Simulation summary

Compound, Symmetry, Case, Method, Remark, Result, measured
CdZn2HgSe2Te2, Cmm2, +6.75% shear strain between [010] and [100], r2SCAN, -, E(ε) − E(0) 4.946 meV/atom; shear stress 0.801 GPa, -
BaBrI, F4̄3m, -, GW (G₀W₀@LDA), -, computed band gap E_g 5.90 eV, BaBrI (Pnma): optical gap 5.3 eV (78 K)
In₂PAs, P4̄m2, -, LAK, -, mean atomic volume 28.2 A^3/atom, -
Nb₂CB, R3̄m, keeping the Mo₂CB lattice, r2SCAN, -, average nearest-neighbor distance 2.205 Å; ⟨d⟩ from the Nb site to its 6 NNs 2.211 Å, -
SiO₂, Ima2, "biaxial ε_∥ = -1.6%, (001) plane", PBEsol, doubtful, length of lattice vector a 9.666 Å; cell length b 8.506 Å; cell parameter along the c axis 5.136 Å; perpendicular strain ε_⊥ along the (001) normal -0.078 %, -
Janus SnSSe, P3m1, "P3m1 configuration, 50% heteroatomic pairs", HSEsol, doubtful: it includes the strain energy of another functional's geometry, "E_rel (reference: P3m1 ordering, 20% unlike pairs) 2.496 meV/atom", -
BeS2, Cccm, -, PBEsol, -, reciprocal of the direction-averaged inverse hole effective mass 0.237 m_0, -
Ti₂Sn₂S₇Se, P3m1, -, PBE+D3(BJ), -, formation energy from the elements -0.90 eV atom⁻¹, -
Mg₂ZnCl₆, C2/m, "biaxial ε_∥ = -1%, (100) plane", LDA, -, "E(ε) − E(0) 0.839 meV/atom; average in-plane normal stress (+ tensile, − compressive) -0.674 GPa", -
SrAuSi₃, I4mm, "biaxial ε_∥ = +0.75%, (001) plane", PBEsol, -, "DOS within ~0.2 eV of E_F 0.265 states/eV per atom; E(ε) − E(0) 1.104 meV/atom; average in-plane normal stress (+ tensile, − compressive) 1.049 GPa", -
InBSb₂, R3m, at a pressure of 2 GPa, PBEsol, doubtful, DOS within ~0.2 eV of E_F 0.430 states/eV per atom, -
AgCu₁₁Al₄, P4̄m2, "+1.5% biaxial strain in (001), no Poisson relaxation", EAM (force field), doubtful: it relaxed to a cell whose proportions differ from the given one's by over 8%, "E(ε) − E(0) 4.066 meV/atom; average in-plane normal stress (+ tensile, − compressive) 3.167 GPa", -